Al$_5$Ga$_3$Te$_4$Se$_4$, sheet, both in-plane lattice constants changed by +1.6%; DFT (PBE); calculated minimum direct energy gap 1.405 eV
InGaN$_2$ (Cm); DFT-LDA; calculated minimum direct energy gap 0.610 eV [measured: In0.5Ga0.5N (alloy, wurtzite, P63mc): band gap = 1.75 eV (film, 295 K, optical absorption)]